H6SeSBr2 (space group R3m, No. 160) was studied in sX-LDA, where its calculated electronic band gap equals 4.93 eV. In experiments on HgTe (zincblende, F-43m), the band gap is 0.0 eV (298 K, zero-gap, direct). Within r2SCAN, rock salt mercury telluride (space group Fm-3m, No. 225) is found to have a calculated electronic band gap of 0.00 eV. PbH3Cl (space group Cmc21, No. 36) was studied in r²SCAN+rVV10, where its calculated electronic band gap equals 4.02 eV. Within rev-vdW-DF2, Ba3SSe2 (space group Immm) (+1.5% shear strain between [001] and [100]) is found to have a calculated electronic band gap of 1.94 eV. C2H8FN4O4P (space group Cc, No. 9) (uniaxial strain ε = -1% along [001]) was studied in SOGGA, where its calculated electronic band gap equals 5.05 eV. Experimentally, unstrained KCu4S3 (P4/mmm) has a band gap of 0 eV (metallic, no gap). Within LDA, KCu4S3 (space group P4/mmm) (+1% biaxial strain in the (001) plane) is found to have a calculated electronic band gap of 0.00 eV. FeZnPb2O6 (space group R3, No. 146) (uniaxial strain ε = -1.5% along [0001]) was studied in PBEsol+DMFT, where its calculated electronic band gap equals 0.00 eV. BaPd2Sb2 (space group I4/mmm) (+3.6% uniaxial strain along [100], other dimensions held) was studied in PBEsol+DMFT, where its calculated electronic band gap equals 0.00 eV. Within HSE06, CrMn2Br6 (space group C2/m) is found to have a calculated electronic band gap of 2.29 eV. MgS (magnesium sulfide) (space group P63mc, No. 186) (initially P63mc) was studied in HSE06, where its calculated electronic band gap equals 4.54 eV. Pb2Si3O8 (space group C2/m, No. 12) was studied in HSE06, where its calculated electronic band gap equals 4.52 eV. PtCo4Ni3 (space group Pmm2, No. 25) ((010) in-plane biaxial strain of +2%, no out-of-plane cell relaxation) was studied in HISS, where its calculated electronic band gap equals 0.00 eV. Within r2SCAN, Ir7Sn (space group Fm-3m) (+2.4% uniaxial strain along [110]) is found to have a calculated electronic band gap of 0.00 eV. In2Ga4PSb5 (space group P3m1, No. 156) was studied in B1WC, where its calculated electronic band gap equals 0.00 eV. Within RS-DDH+SOC, Li4Pb2S5O (space group Cm) is found to have a calculated electronic band gap of 1.46 eV. La2Y3LuO9 (space group P3m1, No. 156) (uniaxial strain ε = -3.6% along [0001]) was studied in r2SCAN, where its calculated electronic band gap equals 4.45 eV. BiTe (space group Fm-3m) (+1.5% biaxial strain in the (001) plane, other dimensions held) was studied in WC, where its calculated electronic band gap equals 0.00 eV. In the lab, Si0.5Ge0.5 (alloy, amorphous) shows an optical gap of 1.45 eV (film, hydrogenated a-Si,Ge:H, about 50 at.% Ge, glow discharge, Tauc plot). Within r²SCANh, SiGe (space group P3m1) is found to have a calculated electronic band gap of 1.18 eV. Within HSE06, Sb3S4 (space group R-3m, No. 166) is found to have a calculated electronic band gap of 0.00 eV. La2Rh4PtBi3 (space group P-4m2, No. 115) was studied in N12, where its calculated electronic band gap equals 0.00 eV. CsKPH5 (space group Cm) was studied in DD-RSH-CAM, where its calculated electronic band gap equals 4.52 eV. Within PBEsol+DMFT, Hf2NbSe2Te4 (space group P3m1, No. 156) (biaxially strained by +1.5% in the (0001) plane) is found to have a calculated electronic band gap of 0.00 eV. Zn2PbS3 (space group P-3m1, No. 164) was studied in HSE06, where its calculated electronic band gap equals 0.66 eV. Rh4BiP3S4 (space group P1, No. 1) (P1 configuration, 42% heteroatomic pairs) was studied in HSE06, where its calculated electronic band gap equals 1.60 eV. Within HSE06, HfNbGaC (space group P-6m2, No. 187) is found to have a calculated electronic band gap of 0.00 eV. BaSrCrNbO6 (space group F-43m, No. 216) (ferromagnetic (001) planes stacked antiferromagnetically) was studied in GAM, where its calculated electronic band gap equals 1.01 eV. SrTi2HfO6 (space group P4/mmm, No. 123) (at 2 gigapascals) was studied in optB88-vdW, where its calculated electronic band gap equals 0.00 eV. Within WC, ZrCo2Sb2 (space group P-3m1, No. 164) (at 3 gigapascals) is found to have a calculated electronic band gap of 0.00 eV. When LaPd3 (Pm-3m) is measured, the band gap is 0 eV (a metal, no gap). Within HSE12s, L12 LaPd3 (space group Pm-3m, No. 221) is found to have a calculated electronic band gap of 0.00 eV. ordered CuIn0.5Ga0.5S2 (space group I-42m, No. 121) was studied in HSE06, where its calculated electronic band gap equals 1.47 eV. ordered RuAsTe0.5Se0.5 (space group P-1, No. 2) (at 6 gigapascals) was studied in r²SCAN0, where its calculated electronic band gap equals 2.54 eV. Within HSE06, Sr2HgGe (space group Fm-3m, No. 225) is found to have a calculated electronic band gap of 0.23 eV.